First-principles data

crystal; space group; system; experimental value; theory; remark; result
As2GeS2Te2; Imm2; at p = 3 GPa; -; PET-MAD-S 1.6 (machine-learned potential); -; atomic volume 23.7 Å³/atom
copper(I) iodide; Fm-3m; -; CuI (F-43m): volume = 27.74 Å³/atom (diffraction); PBE+D3(BJ); -; atomic volume 22.5 Å³/atom
Al3As7Ga3In; Cm; -; -; PBEsol; -; atomic volume 23.5 Å³/atom
BaSrCaMgSi2O8; P3m1; -; -; PBE; -; calculated VBM–CBM gap 4.74 eV
HfTiSi2; P21/m; +2% biaxial strain in the (100) plane; -; PBE; -; "lattice constant a 5.095 angstrom; b-axis lattice constant 3.793 angstrom; cell length c 6.896 angstrom; density 7.042 g/cc; mean nearest-neighbour (NN) spacing 2.563 angstrom; distance from silicon to the closest atom in its first coordination shell 2.452 angstrom"
EuO6SrTi2; I-42m; -; -; HSE06; -; net magnetic moment μ 0.70 μ_B/atom
ordered SnS0.25Se0.75; Cm; -; -; rVV10; doubtful: the k-mesh, or the interpolation on it, may be too coarse; relative energy E_rel (reference: Pm ordering) 0.344 meV per atom
ordered In0.5Ga0.5Sb; P3m1; (0001) plane strained biaxially by +2%, remaining dimensions unchanged; -; CHGNet 0.3.0 (machine-learned potential); -; "strain energy per atom 6.057 meV per atom; average in-plane stress (σxx + σyy)/2 (tensile > 0) 1.361 GPa"